Computed values

Calculations on L21 GaMnNi2 with MS2 yield a volume of 11.9 Å³/atom.

Calculations on Na2O3Si (space group Cmc21) with MS2 yield a volume of 12.7 Å³/atom. When it is measured, the volume is 12.58 Å³/atom (diffraction).

Calculations on spinel Ga2O4Zn (space group Fd-3m) with DFT (r2SCAN) yield a volume of 10.3 Å³/atom.

With DFT (PBEsol), we obtain for Cu2La (space group P6/mmm) a volume of 19.8 Å³/atom. When it is measured, the volume is 20.76 Å³/atom (diffraction).

Calculations on Ba2O8V2Zn (space group P21/c) with r2SCAN0 yield a volume of 15.0 Å³/atom. In the lab, it shows a volume of 15.12 Å³/atom (diffraction).

With rVV10, we obtain for CaZnOS (space group P63mc) a volume of 17.7 Å³/atom.

With AM05, we obtain for zinc-blende BeS (space group F-43m) a volume of 14.2 Å³/atom.

With DFT (PBE), we obtain for bowieite (Rh2S3) a volume of 15.9 Å³/atom. In experiments on it, the volume is 15.54 Å³/atom (diffraction).